Calculated properties

Calculations on Ag4Ga4Se7Te [P3m1] with TASK yield a density of electronic states g(E) within roughly 0.4 eV on either side of the Fermi level of 0.379 states/eV per atom.
Calculations on Pb5ZnSe5Te [P3] with PBEsol yield a formation energy per atom of -0.36 eV atom⁻¹.
With r2SCAN, we obtain for TaS [P63/mmc] a density of electronic states g(E) within roughly 0.2 eV on either side of the Fermi level of 0.582 states/eV per atom, a mean carrier speed at the Fermi energy of 6.475 10⁵ m/s, a Voigt–Reuss–Hill shear modulus of 103.7 GPa, a Hill-averaged Young's modulus of 266.9 GPa, an elastic tensor component C11 of 291.8 GPa and an elastic tensor component C12 of 161.3 GPa.
Calculations on wolframite NiWO4 with PBEsol yield a volume of 10.4 Å³/atom. In the lab, it shows a volume of 10.65 Å³/atom (diffraction).
Calculations on SrY4Se5 [R-3m] with r2SCAN yield a lattice constant a of 4.141 Å, a unit-cell parameter c of 50.57 Å, a theoretical density of 5.559 g cm⁻³, a mean distance to the closest neighbouring atom of 2.901 Å, a shortest bond length from Sr to its first coordination sphere of 3.062 Å and a longest Sr bond length in the first coordination shell of 3.062 Å.
With r2SCAN, we obtain for Cu6ZnO8 [Fm-3m] (ε_[111] = -0.5%, uniaxial) a density of electronic states g(E) within roughly 0.4 eV on either side of the Fermi level of 0.457 states/eV per atom, a strain energy E_s of 0.235 meV/atom and a stress along the uniaxial loading direction (positive for tension) of -0.423 GPa.
Calculations on ScP [Fm-3m] (at the lattice parameters of GaP) with GAM yield a bulk modulus B of 122 GPa.
Calculations on BaCoO2H [P4/mmm] with AM05 yield a density of electronic states g(E) within roughly 0.2 eV on either side of the Fermi level of 0.621 states/eV per atom, a spin polarisation near the Fermi level of -62.60 %, a Voigt–Reuss–Hill shear modulus of 80.06 GPa, a Hill-averaged Young's modulus of 199.5 GPa, an elastic tensor component C11 of 223.5 GPa and an elastic tensor component C12 of 109.7 GPa.
Calculations on K3WO4F [P-43m] with HSE06 yield a theoretical density of 3.454 g cm⁻³, a mean distance to the closest neighbouring atom of 2.229 Å and a lattice constant a of 5.695 Å.
With r²SCAN+D3(BJ), we obtain for ZnGa2S4 [P-3m1] a directional harmonic mean hole mass ⟨1/m_h*⟩⁻¹ of 0.548 m₀.
With SevenNet-l3i5 (machine-learned potential), we obtain for Hf2ZnO [Cmcm] (remark: doubtful: it relaxed to a cell whose proportions differ from the given one's by over 8%) a volume of 15.3 Å³/atom.
With TM, we obtain for CoPt7 [Fm-3m] (antiferromagnetic order between adjacent (111) planes) (remark: doubtful: it includes the strain energy of another functional's geometry) a relative energy (reference: run with ferromagnetic initial moments) of 7.59 meV per Co atom.
Calculations on TlHO [P-1] with PBEsol+D3 yield a calculated E_g of 0.00 eV.
With HSE06, we obtain for Cs2Sc2As2O [I4/mmm] a calculated E_g of 0.70 eV.
Calculations on In4NSb3 [R3m] (at 1.5 GPa) with HSE06 yield a calculated E_g of 0.00 eV.
Calculations on HgCd5S2Te4 [P3m1] with PET-OMat-S (machine-learned potential) yield a lowest ω_opt(Γ) (< 0 if imaginary) of 17.08 cm⁻¹.
With rVV10+SOC, we obtain for YbMnSb2 [P4/nmm] (↑↑ spin arrangement) (remark: 4f levels left out) a calculated E_g of 0.00 eV.
With PBEsol, we obtain for In2Al4P3Sb3 [P3m1] (-3% biaxial strain in the (0001) plane) a volume of 25.1 Å³/atom.
With vdW-DF, we obtain for YSCl [Pmmn] a calculated E_g of 2.95 eV.
With r2SCAN, we obtain for Ti3Ga [I4/mmm] ((001) biaxial strain, ε = +2%) a lattice constant a of 3.977 Å, a unit-cell parameter c of 8.396 Å, a theoretical density of 5.335 g cm⁻³, a mean distance to the closest neighbouring atom of 2.812 Å, a shortest bond length from Ti to its first coordination sphere of 2.812 Å and a longest Ti bond length in the first coordination shell of 2.891 Å.
Calculations on Ru2IrO6 [P-3m1] ((0001) biaxial strain, ε = -1.6%) with r2SCAN yield a volume of 9.3 Å³/atom.
With HSE06@PBE, we obtain for a sheet of CdBr2 (at the lattice parameters of CdCl2) an ionization energy of 7.76 eV.
With PBEsol, we obtain for Ca2ZnGe [Fm-3m] a formation energy per atom of -0.46 eV atom⁻¹.
With PET-OMat-S (machine-learned potential), we obtain for LaVO3 [Imma] a volume of 12.6 Å³/atom. As measured, LaVO3 (Pnma) has a volume of 12.11 Å³/atom (diffraction).
With r2SCAN, we obtain for CrMn2AlB4 [Pmmm] a lattice constant a of 2.810 Å, a lattice constant b of 2.922 Å, a unit-cell parameter c of 8.073 Å, a theoretical density of 5.814 g cm⁻³ and a mean distance to the closest neighbouring atom of 1.949 Å.
With PET-OMat-S (machine-learned potential), we obtain for K2TaBiSe6 [R3] (remark: doubtful: the cells may differ in a second way, such as a distortion that only some of them made, so their differences needn't come from the stated change) a volume of 30.9 Å³/atom.
With r2SCAN, we obtain for ScYSe3 [P21/m] (on the lattice of ScBiSe3) a bulk modulus B of 33 GPa.
Calculations on Hf2ZrSe5Te [P3m1] with r2SCAN yield a density of electronic states g(E) within roughly 0.2 eV on either side of the Fermi level of 0.119 states/eV per atom.
With HSE06, we obtain for BaZrAs2 [P63/mmc] ((10-10) biaxial strain, ε = +0.5%) a calculated E_g of 0.00 eV.
With DSH, we obtain for BeMnS2 [I-42d] a calculated E_g of 4.31 eV.
With PET-OMat-S (machine-learned potential), we obtain for LuCuCoP2 [I-4m2] a bulk modulus B of 143 GPa.
Calculations on Ga3As2Sb [P-3m1] with r2SCAN yield a density of electronic states g(E) within roughly 0.2 eV on either side of the Fermi level of 0.373 states/eV per atom.